Computed values

Formula	Space group	System	experiment	Theory	Remark	Result
Mg2La8In	C2/m, no. 12	(110) surface plane, 10.4 Å film	-	r2SCAN+SOC	-	electron work function 2.78 eV
WMoS3Se	P2/m	sheet, 2 layers	-	TM	-	conduction band minimum below the vacuum level 4.28 eV
ZrAu	P4/nmm, no. 129	(100) surface plane, 12.3 Å film	-	r2SCAN+SOC	doubtful: it includes the strain energy of another functional's geometry	surface formation energy 1.94 J/m²
Mg5CuZn4	P4/mmm, no. 123	neutral vacancy on the Zn sublattice (8-fold site), 40-atom cell, from the pure elements	-	DFT (r2SCAN)	-	formation energy E_f 0.40 eV
Mg2ZnN2	I4/mmm, no. 139	(110) surface plane, 6.6 Å film	-	DFT-PBEsol	-	surface formation energy 0.71 J/m²
La4GaSb	C2/c, no. 15	-	-	optB88-vdW	-	DOS within ~0.4 eV of EF 1.161 states/eV per atom
Mn2Zn5Ga	Pbam, no. 55	Hg incorporated on the Ga sublattice, 1 in 4	-	DFT (r2SCAN)	doubtful	substitutional energy 0.89 eV
wurtzite-derived Zn2PN3	-	-	band gap 3.8 eV (powder, 295 K, diffuse reflectance)	DD-PBE0	-	calculated largest Eg near the Fermi energy 4.434 eV; calculated highest occupied to lowest unoccupied eigenvalue gap 4.434 eV
willemite-II Si3N4	-	neutral H interstitial, 28-atom cell	-	DFT (r2SCAN)	-	maximum host-atom displacement 0.086 Å
Rh5Pd	P4/mmm	(101) surface, 10.4 Å film	-	DFT-PBEsol	-	electron work function 4.88 eV
chalcopyrite ZnSnP2	-	Mo incorporated on the Sn sublattice, 1 in 10	-	GAM	-	total spin moment per cell 2.002 μ_B; largest single-site spin moment (m_max) 1.508 μ_B
UCo2Si2	Fmmm, no. 69	neutral vacancy on the U sublattice, 30-atom cell	-	DFT-PBEsol	-	average outward breathing displacement of the defect's nearest neighbours -0.006 Å; maximum host-atom displacement 0.146 Å
chalcopyrite CdGeAs2	I-42d	Pt substituting for Ge, 1 in 8	-	MACE-MPA-0 (machine-learned potential)	-	substitutional energy 0.28 eV
Pd8Te7Cl	Cm, no. 8	close pair	-	DFT (r2SCAN)	-	shortest Cl–Cl distance 3.539 Å
rutile-type MoO2	-	(110) surface plane, 10.4 Å film	-	hybrid DFT (HSE06)	-	DOS within ~0.2 eV of EF 0.313 states/eV per atom
ZrTi2Sn2S10	-	As incorporated on the S sublattice (next to 3 Ti) in a sheet, 1 in 30	-	r2SCAN+rVV10	-	electron work function 6.23 eV
Y2Cu2GeSn	P3m1, no. 156	(11-20) surface plane, 4.4 Å film	-	DFT (LDA)	-	ionisation energy 3.43 eV
MnAl5	P-62m, no. 189	(10-10) surface plane, 12.1 Å film	-	DFT (LDA)	doubtful: it includes the strain energy of another functional's geometry	surface formation energy 1.46 J/m²
Ta2WMn	Fm-3m, no. 225	(110) surface plane, 6.6 Å film	-	hybrid DFT (HSE06)	doubtful	magnetic moment per atom 0.50 μ_B/atom
Al5PAsSb3	Imm2, no. 44	(100) surface plane, 8.4 Å film	-	r2SCAN+D3(BJ)	-	ionisation energy 5.06 eV
Rh	-	(001) surface plane, 5.7 Å film	-	DFT-PBEsol	-	DOS within ~0.2 eV of EF 1.523 states/eV per atom
Li2BaSiSSe3	Cm, no. 8	Br incorporated on the Se sublattice (site 1 of 2), 1 in 12	-	DFT-PBEsol	-	substitutional energy 0.93 eV
NiB4	R-3m, no. 166	(11-20) surface plane, 8.7 Å film	-	DFT (r2SCAN)	-	surface formation energy 2.36 J/m²
LaPdGa	P-6m2, no. 187	neutral vacancy on the La sublattice, 36-atom cell, from the pure elements	-	PET-OMat-S (machine-learned potential)	-	formation energy E_f 3.32 eV